DFT results

According to DFT-HSE06, NbTiCN (P2/m) has a calculated VBM–CBM gap of 0.0 eV.
According to DD-r2SCANH, ordered In0.8Al0.2P0.6As0.4 (R3m) has a calculated lowest direct band-gap energy E_dir of 1.304 eV.
At the DFT-PBEsol level, LuAuTe2 (R-3m) shows an electron effective mass m* of 0.22 m_e.
At the DFT-r2SCAN level, WB2 (Pmmn) shows an E_form of -0.4 eV per atom.
At the DFT-r2SCAN level, ordered In0.8Al0.2Sb0.6As0.4 (Imm2) shows a lowest zone-center optical phonon frequency (negative if imaginary) of 39.97 cm^-1.
According to DFT-PBEsol, Sr2ZnPBi (P21/m) has a Debye temperature from elastic constants of 203.2 K.
According to DFT-r2SCAN, sulvanite Cu3NbS4 (remark: without LO-TO splitting) has a maximum zone-center phonon frequency (no LO-TO splitting) of 433 cm^-1. Measurements on it find a highest zone-centre phonon of 440 cm⁻¹ (infrared reflectivity).
At the vdW-DF-cx level, SiTe2 (Ibam) (-0.75% biaxial strain in the (001) plane) (remark: without LO-TO splitting) shows a maximum zone-center phonon frequency (no LO-TO splitting) of 391 cm^-1.